Calculations on HfZrSn2O8 (P-4m2) with MACE-MPA-0 (machine-learned potential) yield a shear modulus (Hill average) of 31.83 GPa, a Young's modulus (Hill average) of 89.30 GPa, an elastic constant C11 of 258.5 GPa, an elastic constant C12 of 98.61 GPa, an elastic constant C13 of 120.8 GPa and an elastic constant C33 of 189.1 GPa.

Calculations on zinc-blende SnGe with GFN1-xTB (tight binding) yield a shear modulus (Hill average) of 22.94 GPa, a Young's modulus (Hill average) of 61.58 GPa, an elastic constant C11 of 86.49 GPa, an elastic constant C12 of 54.32 GPa and an elastic constant C44 of 29.10 GPa.

Calculations on AlScCu2O4 (P-3m1, #164) with PBE yield a shear modulus (Hill average) of 54.48 GPa, a Young's modulus (Hill average) of 145.4 GPa, an elastic constant C13 of 94.67 GPa, an elastic constant C33 of 434.6 GPa and an elastic constant C44 of 26.75 GPa.

Calculations on HgAuNa (P-6m2, #187) with SevenNet-0 (machine-learned potential) yield a shear modulus (Hill average) of 11.77 GPa, a Young's modulus (Hill average) of 30.94 GPa, an elastic constant C11 of 75.16 GPa, an elastic constant C12 of 43.84 GPa, an elastic constant C13 of 16.89 GPa and an elastic constant C33 of 19.76 GPa.

With r2SCAN, we obtain for cubic perovskite BaLiH3 a shear modulus (Hill average) of 40.58 GPa, a Young's modulus (Hill average) of 90.38 GPa, an elastic constant C11 of 88.54 GPa, an elastic constant C12 of 14.21 GPa and an elastic constant C44 of 43.03 GPa.

With PET-OMAD-S+D3(BJ) (machine-learned potential), we obtain for 4H-SnS2 (P63mc, #186) a shear modulus (Hill average) of 27.44 GPa, a Young's modulus (Hill average) of 68.20 GPa and an energy relative to the Fd-3m structure of -6.95 meV/atom.

With rigid-ion Morse (force field), we obtain for ZnMgO2 (Cm, #8) a shear modulus (Hill average) of 34.29 GPa and a Young's modulus (Hill average) of 94.77 GPa.

Calculations on Ga4PAs2Sb (Pm, #6) with PET-MAD-S 1.6 (machine-learned potential) yield a shear modulus (Hill average) of 40.02 GPa, a Young's modulus (Hill average) of 98.82 GPa, a Poisson's ratio (Hill average) of 0.235, a Vickers hardness (empirical estimate) of 6.042 GPa, a longitudinal speed of sound in a polycrystal of 4.745 km/s and a transverse speed of sound in a polycrystal of 2.793 km/s.

Calculations on Ni2CoMn3P3 (Amm2, #38) with PET-OMat-S (machine-learned potential) yield a shear modulus (Hill average) of 76.50 GPa and a Young's modulus (Hill average) of 198.1 GPa.

Calculations on SnZrHf2O8 (C2/m, #12) with MACE-MPA-0 (machine-learned potential) yield a shear modulus (Hill average) of 96.38 GPa, a Young's modulus (Hill average) of 255.1 GPa, a Poisson's ratio (Hill average) of 0.323, a longitudinal speed of sound in a polycrystal of 6.530 km/s, a transverse speed of sound in a polycrystal of 3.338 km/s and an elastic Debye temperature of 498.9 K.

Calculations on CdAs2O6 (P-31m, #162) with PBE yield a shear modulus (Hill average) of 58.59 GPa, a Young's modulus (Hill average) of 152.7 GPa, an elastic constant C11 of 297.8 GPa, an elastic constant C12 of 127.5 GPa and an elastic constant C13 of 62.84 GPa.

Calculations on Al3NPAs (P3m1, #156) with PET-MAD-S 1.6 (machine-learned potential) yield a shear modulus (Hill average) of 46.00 GPa, a Young's modulus (Hill average) of 118.8 GPa, an elastic constant C11 of 143.8 GPa, an elastic constant C12 of 63.32 GPa, an elastic constant C13 of 57.06 GPa and an elastic constant C33 of 222.2 GPa.

With MACE-MPA-0 (machine-learned potential), we obtain for CsCl-type SiRu (Pm-3m, #221) a shear modulus (Hill average) of 119.2 GPa, a Young's modulus (Hill average) of 316.7 GPa, an elastic constant C11 of 548.8 GPa, an elastic constant C12 of 188.2 GPa and an elastic constant C44 of 89.78 GPa.

With EAM (force field), we obtain for Ni2PtCo (P2/m, #10) a shear modulus (Hill average) of 65.43 GPa, a Young's modulus (Hill average) of 177.1 GPa, a Poisson's ratio (Hill average) of 0.353, a longitudinal speed of sound in a polycrystal of 4.660 km/s, a transverse speed of sound in a polycrystal of 2.221 km/s and an elastic Debye temperature of 328.3 K.

Calculations on Pt2NCl (P-4m2) with LDA yield a shear modulus (Hill average) of 16.75 GPa, a Young's modulus (Hill average) of 48.59 GPa, an elastic constant C11 of 233.9 GPa, an elastic constant C12 of 93.35 GPa, an elastic constant C13 of 143.2 GPa and an elastic constant C33 of 279.5 GPa.

Calculations on MgS (F-43m, #216) with PBEsol yield a shear modulus (Hill average) of 18.33 GPa, a Young's modulus (Hill average) of 49.79 GPa, an energy relative to the rocksalt structure of 78.70 meV/atom, a Poisson's ratio (Hill average) of 0.358 and a longitudinal speed of sound in a polycrystal of 6.319 km/s.

With LDA, we obtain for ScIn2GaO6 (R3) a shear modulus (Hill average) of 75.44 GPa, a Young's modulus (Hill average) of 200.5 GPa, an elastic constant C11 of 328.4 GPa, an elastic constant C12 of 171.7 GPa and an elastic constant C13 of 131.7 GPa.

With PET-OMat-S+D3(BJ) (machine-learned potential), we obtain for Al6MoO12 (R-3) a shear modulus (Hill average) of 113.3 GPa, a Young's modulus (Hill average) of 290.9 GPa, an elastic constant C11 of 377.0 GPa, an elastic constant C12 of 137.4 GPa, an elastic constant C13 of 162.2 GPa and an elastic constant C33 of 341.1 GPa.

With PBE, we obtain for Al2GaInSb4 (P-4m2, #115) a shear modulus (Hill average) of 26.09 GPa, a Young's modulus (Hill average) of 65.61 GPa, an elastic constant C11 of 84.76 GPa, an elastic constant C12 of 17.84 GPa and an elastic constant C13 of 32.76 GPa.

Calculations on rock-salt LaS (Fm-3m, #225) with PET-OMAD-S (machine-learned potential) yield a shear modulus (Hill average) of 29.36 GPa, a Young's modulus (Hill average) of 80.33 GPa, an elastic constant C11 of 200.1 GPa, an elastic constant C12 of 52.31 GPa, an elastic constant C44 of 14.02 GPa and a Poisson's ratio (Hill average) of 0.368.

Calculations on Ti2RuHfO8 (C2/m, #12) with MACE-MPA-0 (machine-learned potential) yield a shear modulus (Hill average) of 83.09 GPa, a Young's modulus (Hill average) of 219.5 GPa, a Poisson's ratio (Hill average) of 0.321, a longitudinal speed of sound in a polycrystal of 7.151 km/s, a transverse speed of sound in a polycrystal of 3.673 km/s and an elastic Debye temperature of 545.6 K.

With PET-OMAD-S (machine-learned potential), we obtain for γ-AlTi (with the lattice vectors of TiGa) a shear modulus (Hill average) of 64.38 GPa, a Young's modulus (Hill average) of 165.1 GPa, an elastic constant C11 of 190.6 GPa, an elastic constant C12 of 72.06 GPa, an elastic constant C13 of 111.1 GPa and an elastic constant C33 of 167.8 GPa. Measurements on unstrained AlTi (L1_0 (gamma), P4/mmm) find a Young's modulus of 176.9 GPa (polycrystal, 298 K, single-phase, composition off-stoichiometric, as extruded, tensile test). Measurements on unstrained AlTi (γ, P4/mmm) find a shear modulus of 75.7 GPa (298 K).

Calculations on NbTaP2 (C2, #5) with PET-OMat-S (machine-learned potential) yield a shear modulus (Hill average) of 111.2 GPa and a Young's modulus (Hill average) of 280.9 GPa.

With PET-OMAD-S (machine-learned potential), we obtain for B2 AlNi (Pm-3m, #221) a shear modulus (Hill average) of 61.23 GPa, a Young's modulus (Hill average) of 162.4 GPa, an elastic constant C11 of 187.2 GPa, an elastic constant C12 of 139.9 GPa, an elastic constant C44 of 113.2 GPa and a Poisson's ratio (Hill average) of 0.326. In the lab, AlNi (Pm-3m) shows a shear modulus of 71.5 GPa (polycrystal, 295 K), a Young's modulus of 193 GPa (polycrystal, 295 K), a C11 of 212 GPa (B2, single crystal, 298 K), a C12 of 143.2 GPa (single crystal), a C44 of 116.8 GPa (single crystal) and a Poisson's ratio of 0.318 (ultrasonic pulse-echo).

Calculations on CoFe7 (Immm, #71) with MEAM (force field) yield a shear modulus (Hill average) of 82.06 GPa, a Young's modulus (Hill average) of 214.5 GPa, a Poisson's ratio (Hill average) of 0.307, a longitudinal speed of sound in a polycrystal of 6.073 km/s, a transverse speed of sound in a polycrystal of 3.204 km/s and an elastic Debye temperature of 470.0 K.

With Stillinger-Weber (force field), we obtain for CdHg3S2Se2 (P3m1) a shear modulus (Hill average) of 24.54 GPa, a Young's modulus (Hill average) of 64.57 GPa, an elastic constant C11 of 92.93 GPa, an elastic constant C12 of 42.43 GPa, an elastic constant C13 of 39.23 GPa and an elastic constant C33 of 98.28 GPa.

With MACE-MPA-0 (machine-learned potential), we obtain for Al2InScSe6 (R3, #146) a shear modulus (Hill average) of 24.00 GPa, a Young's modulus (Hill average) of 63.61 GPa, an elastic constant C11 of 95.69 GPa, an elastic constant C12 of 47.89 GPa, an elastic constant C13 of 39.55 GPa and an elastic constant C33 of 99.76 GPa.

With PBE, we obtain for V2CaO6 (Fm-3m, #225) (with the lattice vectors of CaTa2O6) a shear modulus (Hill average) of 66.31 GPa, a Young's modulus (Hill average) of 155.4 GPa, an elastic constant C11 of 158.8 GPa, an elastic constant C12 of 38.81 GPa, an elastic constant C44 of 70.88 GPa and a largest spin moment on one atom of 0.141 μB.

With PET-MAD-S 1.6 (machine-learned potential), we obtain for WC-type NbN (with the lattice vectors of WN) a shear modulus (Hill average) of 235.6 GPa, a Young's modulus (Hill average) of 565.4 GPa, an elastic constant C11 of 595.9 GPa, an elastic constant C12 of 169.2 GPa, an elastic constant C13 of 152.9 GPa and an elastic constant C33 of 689.6 GPa. When unstrained NbN (phase not stated) is measured, the shear modulus is 156 GPa (isotropic average). When unstrained NbN (ε, hexagonal, P63/mmc) is measured, the Young's modulus is 480 GPa.

Calculations on hexagonal WO3 (P6/mmm, #191) with PBE yield a shear modulus (Hill average) of 112.5 GPa, a Young's modulus (Hill average) of 278.5 GPa, an elastic constant C11 of 372.1 GPa, an elastic constant C12 of 86.89 GPa and an elastic constant C13 of 31.16 GPa.

With PBEsol, we obtain for Zn4TeO7 (F-43m, #216) a shear modulus (Hill average) of 30.89 GPa, a Young's modulus (Hill average) of 86.09 GPa, an elastic constant C11 of 154.2 GPa, an elastic constant C12 of 125.0 GPa, an elastic constant C44 of 50.73 GPa and a Poisson's ratio (Hill average) of 0.394.

With PET-OMAD-S (machine-learned potential), we obtain for AlGa5N6 (Cm, #8) a shear modulus (Hill average) of 103.8 GPa, a Young's modulus (Hill average) of 262.2 GPa, a Poisson's ratio (Hill average) of 0.263, a Vickers hardness (empirical estimate) of 15.67 GPa, a longitudinal speed of sound in a polycrystal of 7.550 km/s and a transverse speed of sound in a polycrystal of 4.280 km/s.